Calculated properties

Within DFT (PBEsol), Lu2YAlO6 (space group R-3) is found to have a harmonic mean of the directional hole effective masses of 1.979 m_0. Within r2SCAN meta-GGA, Cs2CaZn2S4 (space group C2/m) (remark: doubtful) is found to have a harmonic mean of the directional hole effective masses of 0.886 m_0. beta-V2O5 (space group P21/m) (-1% biaxial strain in the (001) plane) was studied in rev-vdW-DF2 (remark: doubtful), where its harmonic mean of the directional hole effective masses equals 2.752 m_0. γ-Ni2SiO4 (20 GPa) was studied in HSE06 hybrid DFT, where its harmonic mean of the directional hole effective masses equals 1.135 m_0 and its largest atomic spin magnetic moment equals 1.692 Bohr magnetons. When Ni2SiO4 (Pnma) is measured, the ordered moment is 2.08 μB (for Ni, the larger of two sites' moments, at 2 K, by neutron diffraction, on a powder).